formula & symmetry & method & remark & result & measured \\
\hline
beryllium nickel fluoride (Be$_{2}$Ni$_{3}$F$_{13}$) & No. 2 & r²SCAN+U & the magnetic order is undecided & magnetic moment 0.17 μB per atom & - \\
RhPtBi3Sb & Cm & r²SCAN & - & density 11.45 g/cm³; energy above competing phases 117 meV/atom; cohesive energy 3.63 eV/atom; states at Fermi level 0.52 per eV per atom & - \\
tantalum osmium silicide (Ta$_{2}$Os$_{3}$Si) & No. 194 & r²SCAN & - & magnetic moment 0.00 μB per atom & - \\
yavapaiite-type BaZr(PO$_{4}$)$_{2}$ & - & HSE06 & - & volume 15.2 Å³ per atom & - \\
silver indium telluride (AgInTe$_{2}$) & No. 26 & r²SCAN+rVV10 & - & theoretical band gap 0.35 eV & AgInTe2 (I-42d): band gap = 0.95 eV (photoconductivity) \\
BaZn(CO$_{3}$)F$_{2}$ & No. 176 & r²SCAN & - & density 4.99 g/cm³; energy above competing phases -21 meV/atom; cohesive energy 5.25 eV/atom & - \\
La2O2Se & C2/m & r²SCAN+D4 & - & volume 21.1 Å³ per atom & La2O2Se (P-3m1): volume = 20.44 Å³/atom (diffraction) \\
V$_{6}$OsZn intermetallic & No. 200 & r²SCAN & - & volume 13.3 Å³ per atom & - \\